Calculated properties

GGA-PBEsol gives the (100) surface of RuSn2 (I4/mcm) (6.4 Å film) a work function of 4.07 eV.
r2SCAN meta-GGA gives Mo substituting for W (site 3 of 3) in W5Al2C3 (R-3m) (1 in 20) an average bond length at the dopant site (3 nearest neighbors) of 2.135 Å.
GGA-PBEsol gives MnTlSbI6(11-20) (P312, No. 149) (15.0 Å thick film) a VBM depth below vacuum of 5.69 eV.
r2SCAN meta-GGA gives Ga4Mn2Sc(101) (I4/mmm, No. 139) (7.9 Å thick film) a work function of 4.58 eV.
HSE12 predicts that BiSn5Se6(010) (C2/m, No. 12) (18.6 Å thick film) has a calculated energy band gap of 0.00 eV.
GGA-PBEsol gives Fe incorporated on the Si sublattice (Fe_Si) in A15 trimolybdenum silicide (Pm-3n, No. 223) (1 of 8 replaced) a substitutional energy of 1.74 eV.
WC gives yttrium sesquiselenide(010) (C2/c, No. 15) (12.0 Å thick film) (remark: doubtful: it includes the strain energy of another functional's geometry) a surface formation energy of 0.47 J/m2.
HSE12+SOC gives PbY2Te4(001) (C2/m, No. 12) (6.8 Å thick film) (remark: doubtful: it includes the strain energy of another functional's geometry) a surface formation energy of 0.60 J/m2.
rMS-RPBEl gives SbAsSSe2 (Cm, No. 8) an average electron effective mass of 0.19 m_0.
DFT-LDA predicts that the (100) surface of BaPd2InAl (P4/nmm) (9.1 Å film) (remark: doubtful: it includes the strain energy of another functional's geometry) has a surface formation energy of 0.93 J/m2.
HSE06 hybrid DFT gives the (001) surface of Cu4MnTe4 (I-42m) (17.7 Å film) a work function of 4.86 eV.
HISS predicts that a neutral Ca vacancy (V_Ca) in CaBa3 (Fm-3m, No. 225) (supercell of 32 atoms) has a near-Fermi-level density of states (DOS, window half-width ≈ 0.4 eV) of 1.316 states/eV per atom.
r²SCAN+D3(BJ) gives Al incorporated on the Hf sublattice (Al_Hf) (10-fold site) in Hf3Te2 (I4/mmm, No. 139) (with 6.67% aluminum) a near-Fermi-level density of states (DOS, window half-width ≈ 0.4 eV) of 0.501 states/eV per atom.
r²SCAN+D3(BJ) gives Cd incorporated on the Al sublattice (Cd_Al) in AlLuB2O6 (R-3, No. 148) (1 of 4 replaced) (remark: doubtful: it includes the strain energy of another functional's geometry) a substitutional energy of 7.66 eV.
GGA-PBEsol predicts that CuFe2MnTe4 (P-42m, No. 111) (remark: not the ground state; doubtful: the cell and its end members may not have kept one structure) has a formation energy referenced to the P-43m phases of MnCu3Te4 and MnFe3Te4 of 8.493 meV atom⁻¹.
HSE06 hybrid DFT predicts that a neutral B-on-P antisite in Ga3BN3P (P3m1) (32-atom cell) has a calculated maximum gap around the Fermi energy of 0.211 eV and a calculated ε(lowest unoccupied) − ε(highest occupied) of 0.000 eV.
AM05 gives double perovskite CoFeLa2O6(11-20) (R-3, No. 148) (5.4 Å thick film) (remark: doubtful: it includes the strain energy of another functional's geometry) a surface formation energy of 1.11 J/m2.
r2SCAN meta-GGA gives GaPd2GdSi2 (Cmmm, No. 65) a formation energy referenced to the P6/mmm phases of GdPd2Ga3 and GdPd2Si3 of -23.65 meV atom⁻¹, a polycrystalline Poisson's ratio ν (Hill average) of 0.309, a longitudinal sound velocity vl (polycrystalline) of 5.080 km/s, a transverse wave speed cT in a polycrystalline solid of 2.672 km/s and a θD^el of 348.5 K.
r2SCAN meta-GGA gives Al substituting for Sn in Hf5SnSb2 (C2/c) (1 in 4) a substitutional energy of -0.76 eV.
HSE06+D3 gives InBr3 (C2/m) a unit-cell parameter a of 6.795 Å, a unit-cell edge length b of 11.76 Å, a c-axis length of 6.910 Å, a volumetric mass density of 4.498 g cm⁻³, an avg. NN distance rNN of 2.689 Å and a ∠(a, c) of the conventional cell of 108.5 °. Experimentally, it has a = 6.646, b = 11.641, c = 6.633 Å (diffraction, on the paper's own axes) and a density of 4.74 g/cm³ (monoclinic).
r2SCAN meta-GGA gives Ga incorporated on the Si sublattice (Ga_Si) in AlSc2Si2 (C2/m, No. 12) (1 of 12 replaced) a near-Fermi-level density of states (DOS, window half-width ≈ 0.4 eV) of 0.459 states/eV per atom.
r²SCAN+rVV10 predicts that the (001) surface of LaScO3 (P21/m) (19.2 Å film) has a conduction band minimum below the vacuum level of 1.65 eV.
HSE06 hybrid DFT gives RuK2Br6(001) (C2/m, No. 12) (11.8 Å thick film) a conduction band minimum below the vacuum level of 5.03 eV.
HSE06 hybrid DFT gives a neutral Pd vacancy (V_Pd) (site 5 of 5) in Pd14CrTe (P4/mmm, No. 123) (32-atom cell, chemical potentials of the pure elements) (remark: doubtful: it includes the strain energy of another functional's geometry) a formation enthalpy of 0.87 eV.